Computed values

Within PBE, triclinic As2 Cd1 Ge1 Rb1 (space group P-1, No. 2) (-2.4% strain applied along the [100] axis) is found to have an average volume per atom of 28.9 A^3/atom. Experimentally, unstrained As2 Cd1 Ge1 Rb1 (P-1) has a volume of 27.30 Å³/atom (173 K, diffraction).

tetragonal O6 Pb2 Sn1 Ti1 (space group I4/m, No. 87) (+1% equibiaxial strain in (110)) was studied in mBJ, where its reciprocal of the direction-averaged inverse hole effective mass equals 0.678 mₑ.